Computed values

## LaScO3 (lanthanum scandium oxide) (C2/m, monoclinic)
MACE-MPA-0 (machine-learned potential) results
volume: 16.6 Å³ per atom
measured: LaScO3 (Pnma): volume = 13.31 Å³/atom (diffraction)

## WCrN (P4/nmm, tetragonal), uniaxially strained by +2% along [110]
PET-OMat-S (machine-learned potential) results
volume: 10.9 Å³ per atom

## rutile ZnF2 (P42/mnm), +0.8% biaxial strain in the (001) plane
PBE results
volume: 12.4 Å³ per atom
measured: unstrained ZnF2 (P42/mnm): volume = 11.55 Å³/atom (diffraction)

## Ti2PtAg (P4/mmm, tetragonal)
PET-OMat-S (machine-learned potential) results
volume: 16.4 Å³ per atom